Calculated properties

[r2SCAN+rVV10] Cs2AgVSe4 (space group Fddd): electron effective mass = 4.50 m₀
[DFT (r2SCAN)] hexagonal LaRh3B2 (space group P6/mmm, no. 191): calculated bandgap energy = 0.00 eV; vs experiment: band gap 0 eV (a metal, no gap)
[r2SCAN+rVV10] monoclinic K2CeBr4F2 (space group C2/m, no. 12): ΔE_hull = 85 meV per atom, energy of cohesion = 4.00 eV atom⁻¹, density = 3.78 g/cc
[r2SCAN+rVV10 shifted to the HSE06 gap] orthorhombic Ta2Sb2S7 (space group Imm2, no. 44): long-wavelength limit of the optical refractive index n_∞ = 3.51, ε_inf = 12.3, refractive index n (λ = 589 nm) = 3.41, long-wavelength birefringence = 0.619, birefringence at 589 nm = 2.075, direct-transition absorption onset at α = 1 × 10⁴ cm⁻¹ = 1.01 eV
[DFT (r2SCAN)] trigonal ordered Hf0.5Ti0.5As (space group P-3m1, no. 164): calculated bandgap energy = 0.00 eV
[r2SCAN shifted to the HSE06 gap] tetragonal RbLiS (space group P4/nmm, no. 129): long-wavelength limit of the optical refractive index n_∞ = 1.91, ε_inf = 3.64, refractive index n (λ = 589 nm) = 1.97, long-wavelength birefringence = 0.009, birefringence at 589 nm = 0.011, Abbe number = 20
[DFT (r2SCAN)] monoclinic YSb3O9 (space group P21/m, no. 11): energy spacing of the two uppermost valence bands = 0.00 eV
[r2SCAN+SOC] cubic Cs2RbAlCl6 (space group Fm-3m, no. 225): SO split-off energy = 0.065 eV, valence-band spin splitting Δ_v = 0.00 meV, valence-band spin-splitting coefficient α = 0.00 eV Å, energy separation of the spin-split conduction bands = 0.00 meV, k-linear conduction-band spin-splitting coefficient = 0.00 eV Å
[DFT (r2SCAN)] tetragonal WFeRu2 (space group P4/mmm, no. 123): reflectance at 450 nm = 63 %, reflectance at 550 nm = 65 %, reflectance at 633 nm = 65 %, reflectance at 650 nm = 65 %
[DFT (r2SCAN)] Sr2Pd4As3P (space group P-4m2): volume = 19.6 Å³ per atom
[r2SCAN+rVV10] C7H5KOS (space group C2/c): modulus of rigidity = 6.3 GPa, Young modulus = 16.6 GPa, Poisson's ratio σ = 0.31, density = 1.64 g/cc, bulk modulus of elasticity = 14.7 GPa, elastic anisotropy (universal index) = 0.48
[DFT (r2SCAN)] monoclinic Sc6AgIn5 (space group P2/m, no. 10): electron occupation of the 5p subshell per indium atom = 2.5, occupied In 5p band centre relative to E_F = -2.53 eV